Simulation summary

ordered Mg0.25Cd0.25Hg0.5S [P3m1]
functional: PET-OMAD-S+D3(BJ) (machine-learned potential)
lowest zone-centre optic mode frequency (negative when imaginary): 14.88 cm^-1
direction-averaged lattice contribution to the thermal conductivity at room temperature: 1.472 W/(m K)
κL (⊥ c, 300 K): 1.973 W/(m K)
c-axis component of the lattice thermal conductivity tensor at room temperature: 0.471 W/(m K)
isotopically pure lattice thermal conductivity κ_pure at room temperature, averaged over x, y and z: 1.492 W/(m K)

C5 Si4 Ti1 [P3m1]
functional: LDA
remark: doubtful
directional harmonic mean hole mass ⟨1/mh*⟩⁻¹: 0.565 m0

Au3 Fr1 S2 [P-3m1]
functional: PBEsol
cell volume per atom: 29 Å^3/atom

CuHfO3 [R3c]
functional: SevenNet-l3i5 (machine-learned potential)
highest phonon frequency at q = 0 for the cell used in the calculation: 691.9 cm^-1

ordered Sn0.25Ge0.75S [Pm]
functional: rVV10
remark: without LO-TO splitting
highest Γ-point phonon frequency: 301 cm^-1

Mo1 N2 Nb1 Ti2 [P4mm]
functional: PBEsol
computed band gap Eg: 0.0 eV

ordered MgSe0.25Te0.75 [I-42m], -1.6% biaxial strain in the (001) plane
functional: evGW@r²SCAN
computed minimum direct band gap: 4.024 eV

Bi1 In1 Te2 [R3m]
functional: r²SCAN
remark: without LO-TO splitting
highest Γ-point phonon frequency: 124 cm^-1

Ca2SnO4 (calcium orthostannate) [Pbam], -1.5% biaxial strain in the (001) plane
functional: rigid-ion Morse (force field)
remark: without LO-TO splitting
highest Γ-point phonon frequency: 742 cm^-1

langasite-type Ca3Ga3Si2TaO14
functional: r²SCAN+D3(BJ)
cell volume per atom: 12 Å^3/atom
lab value: volume = 12.34 Å³/atom (293 K, diffraction)

Cd1 Mg5 Te6 [P31m]
functional: PBEsol
enthalpy of formation: -0.8 eV per atom

ordered PbGe0.25Sn0.75 [P-43m]
functional: PBEsol
νH: 0.335
aggregate compressional wave velocity VP: 2.736 km s⁻¹
vt (polycrystal): 1.362 km s⁻¹
Debye temperature derived from elastic moduli: 137.3 K

ordered InP0.875As0.125 [R3m]
functional: PET-OMAD-S (machine-learned potential)
cell volume per atom: 26 Å^3/atom

C1 La2 N2 O2 [P-3m1], on the lattice of Y2CN2O2
functional: r²SCAN
average nearest-neighbor distance ⟨dNN⟩: 1.808 Å
⟨d⟩ from the La site to its 7 NNs: 2.387 Å

T′-lanthanum cuprate [I4/mmm], -2.25% biaxial strain in the (100) plane
functional: HISS
electronic density of states near the Fermi level (within about 0.2 eV): 0.083 states/eV per atom
E(ε) − E(0): 10.58 meV atom⁻¹
mean biaxial stress (tension positive): -5.393 GPa

LaFe2SiP [I4mm]
functional: SevenNet-l3i5 (machine-learned potential)
elastic constant C44: 62.43 GPa
νH: 0.285
aggregate compressional wave velocity VP: 5.283 km s⁻¹
vt (polycrystal): 2.897 km s⁻¹
Debye temperature derived from elastic moduli: 382.0 K

In4Ga2P3As3 [P3m1], at 1 GPa
functional: r²SCAN
remark: without LO-TO splitting
highest Γ-point phonon frequency: 370 cm^-1

Ni1 Rh1 V1 W1 [Pmmm]
functional: r²SCAN
computed band gap Eg: 0.0 eV

CaCuMnGe2 [I-4m2]
functional: r²SCAN
enthalpy of formation: -0.5 eV per atom

Hg1 Na2 S4 Si1 [I-42m]
functional: HSE06
computed minimum direct band gap: 2.813 eV

ordered MgAs0.5P3.5 [P1], +2% biaxial strain in the (001) plane, other dimensions held
functional: r²SCAN
computed band gap Eg: 0.8 eV

At3 Mg1 Na1 [P6_3/mmc], at 3 GPa
functional: PBEsol
remark: doubtful
mean clamped-ion dielectric constant: 5.353
long-wavelength refractive index n∞ averaged over polarisation directions: 2.314

Ga2 Mg1 Zr1 [P4/mmm]
functional: LDA
lowest zone-centre optic mode frequency (negative when imaginary): 137.4 cm^-1

graphite (carbon) [P6_3/mmc], started as P63/mmc
functional: LDA
energy relative to the diamond cubic phase: 7.11 meV atom⁻¹